Calculated properties

With PET-MAD-S 1.6 (machine-learned potential), we obtain for SnP3 (space group R-3m) (at 4 GPa) a volume of 19.5 Å³ per atom. In the lab, SnP3 (R-3m) at ambient pressure shows a volume of 20.65 Å³/atom (diffraction).
With PBE, we obtain for ZrTiNbN3 (space group P3m1) (remark: doubtful: it includes the strain energy of another functional's geometry) a formation energy of -1.54 eV per atom.
With rigid-ion Morse (force field), we obtain for Li6ZnO4 (space group P42/nmc) (+1.5% biaxial strain in the (001) plane, other dimensions held) an energy relative to the unstrained cell of 3.258 meV/atom and a mean in-plane stress, positive in tension of 3.724 GPa.
With WC, we obtain for yttrium tantalate (space group Cmmm) a calculated smallest direct gap of 2.703 eV. Experiment gives YTaO4 (C2/c) a band gap of 5.0 eV (transmittance).
Calculations on LaMnAu2 (space group P4/mmm) (-1% biaxial strain in the (001) plane) with PET-OMat-S (machine-learned potential) yield a volume of 21.2 Å³ per atom.
With Tersoff (force field), we obtain for SiO2 (space group Fddd) (+1.2% uniaxial strain along [001]) an energy relative to the unstrained cell of 0.490 meV/atom and a uniaxial stress, positive in tension of 0.889 GPa.
With PBE, we obtain for Zr2HfPb3O9 (space group Cmmm) a formation energy of -2.50 eV per atom.
With PBE, we obtain for NiCoGeSi (space group Pm) (-2.4% [100] uniaxial strain) a longest distance from Si to its first shell of neighbours of 2.739 Å and a mean transverse strain of 1.151 %.
Calculations on ordered Hf0.25Ti0.75Si0.75Ge0.25 (space group Pm) ((010) plane strained biaxially by +2.4%) with rSCAN yield a volume of 16.1 Å³ per atom.
Calculations on BiSb2Te3 (space group P3m1) with PBE+D3(BJ) (remark: doubtful: the gap is so narrow that the bands may be crossed or inverted) yield a calculated band gap of 0.07 eV.
With PBE, we obtain for ordered Hf0.5Ti0.25Zr0.25O2 (space group P2/m) a mean distance from the Zr site to its 6 nearest neighbours of 2.106 Å.
Calculations on ordered Ga0.5Al0.5N (space group R3m) with RPBE yield a formation energy of -0.93 eV per atom.
Calculations on B4SbAs2P (space group P-42m) with PET-OMat-S (machine-learned potential) (remark: without LO-TO splitting) yield a highest zone-center phonon frequency of 754 cm⁻¹.
Calculations on ordered Sn0.5Si0.125Ge0.375 (space group Pm) with PBE yield a density of states within about 0.2 eV of the Fermi level of 0.119 states/eV per atom.
Calculations on zincblende gallium(III) nitride with PBE yield a shear modulus (Hill average) of 103.3 GPa, a Young's modulus (Hill average) of 257.8 GPa, an energy relative to the wurtzite structure of 5.10 meV/atom, a Poisson's ratio (Hill average) of 0.248 and a Vickers hardness (empirical estimate) of 15.59 GPa. Experiment gives it a Knoop hardness of 1830 kgf/mm², or 17.95 GPa (zincblende). Experiment gives GaN (F-43m) a Young's modulus of 293 GPa (film, Berkovich nanoindentation). Experiment gives GaN (P63mc) a shear modulus of 123 GPa (isotropic average of measured elastic constants) and a Poisson's ratio of 0.23 (biaxial strain, survey of literature data, x-ray lattice strain).
With LDA, we obtain for Al2PtCo (space group P2/m) a density of states within about 0.4 eV of the Fermi level of 0.431 states/eV per atom.